Computed values

MgBa2O3 (C2/c); a fit to the RPA's screening (on r2SCAN's bands); inverse screening radius: 1.34 Å⁻¹
NaSbBr4 (C2/c), (021) surface; r2SCAN+rVV10; specific surface energy: 0.17 J m⁻²
YU2O7 (R-3m); r2SCAN; V/N: 12.8 Å³ per atom
Sm3ScO6 (R-3); r2SCAN; V/N: 15.1 Å³ per atom
PbGe3Se4 (Pm); r2SCAN with spin-orbit coupling; spin splitting at the top of the valence band with the r2SCAN meta-GGA: 58 meV; spin splitting at the bottom of the conduction band with the r2SCAN meta-GGA: 264 meV; coefficient of the k-linear term in the conduction-band-edge spin splitting calculated with r2SCAN: 1.08 eV Å; Rashba character of the spin texture around the conduction band minimum in r²SCAN: 11 %; fraction of the CBM spin texture along a single axis (r2SCAN): 79 %
wurtzite ZnO, (21-30) face; r2SCAN+U; specific surface energy: 1.17 J m⁻²
Ir4Sm3Si4 (Immm); r2SCAN (remark: 4f levels left out); calculated bandgap energy: 0.00 eV
Cu2YTe3 (C2/m), (20-1) face; RPBE (remark: relaxed again to a volume 10% larger than its try's); ΔE_H (RPBE): 0.35 eV; adsorption energy of OH calculated with the RPBE functional: -0.14 eV; H adsorption energy minus OH adsorption energy (RPBE): 0.49 eV
NbNiB3 (Cmcm); r2SCAN; D_calc: 6.93 g/cm3; energy above the convex hull of competing phases: 41 meV atom⁻¹; cohesive energy of the solid: 6.45 eV atom⁻¹; DOS at EF: 0.55 per eV per atom
Ti2CS MAX phase; r2SCAN; D_calc: 4.66 g/cm3; energy above the convex hull of competing phases: -55 meV atom⁻¹; cohesive energy of the solid: 6.41 eV atom⁻¹; DOS at EF: 0.24 per eV per atom; vs lab value: density 4.62 g/cm³ (theoretical density from lattice parameters)
Nb2Ti3 (I4/mmm), (110) face; r2SCAN+rVV10; work function: 4.73 eV
Be2GeSiN4 (I-4); r2SCAN; D_calc: 4.15 g/cm3; energy above the convex hull of competing phases: 7 meV atom⁻¹; cohesive energy of the solid: 5.49 eV atom⁻¹
Zn6Ni6Ca (Immm), (010) face, without spin polarization; r2SCAN; specific surface energy: 1.41 J m⁻²
Al4SiC4 (P63cm); HSE06; calculated Eg (direct): 2.76 eV; vs lab value: Al4SiC4 (hexagonal wurtzite-type Al4SiC4, P63mc): smallest direct gap 3.2 eV (phase modulated spectroscopic ellipsometry)
CoPd2Te2 (Ibam); r2SCAN; ΔHf: -0.23 eV atom⁻¹
Ga2Ta3N (P4132), interstitial oxygen; PBEsol; binding energy Eb of one inserted O atom: 1.42 eV; ΔV on adding one O atom: 9.6 Å^3; ΔM_tot of the cell on adding one O atom: 0.00 μB